Calculated properties

BEEF-vdW predicts that Mg2Pt6B in Fm-3m, #225 has a mean atomic volume of 15 Å³ per atom.

PET-MAD-S 1.6 (machine-learned potential) gives Ta3In in P4/mmm a mean atomic volume of 19 Å³ per atom.

HSE06 hybrid DFT predicts that c-Na3SbS4 has a mean atomic volume of 23 Å³ per atom. In the lab, Na3SbS4 (P-421c) shows a volume of 23.39 Å³/atom (diffraction).

AM05 predicts that Na2SnZrSe4 in P2/m, #10 has a mean atomic volume of 25 Å³ per atom.

rVV10 predicts that 1T-TiS2 in P-3m1 (-2% uniaxial strain along [11-20]) has a mean atomic volume of 19 Å³ per atom. Measurements on unstrained TiS2 (P-3m1) find a volume of 18.96 Å³/atom (diffraction).

vdW-DF3-opt1 gives eta-Hf3N2 in R-3m a mean atomic volume of 14 Å³ per atom.

r2SCAN+D3(BJ)-ATM gives CaAl2Si2O8 in P-3, #147 a mean atomic volume of 13 Å³ per atom. Experimentally, CaAl2Si2O8 (P-1) has a volume of 12.85 Å³/atom (diffraction).

DFT (PBEsol) gives LaY2TiO in P4/mmm, #123 a mean atomic volume of 22 Å³ per atom.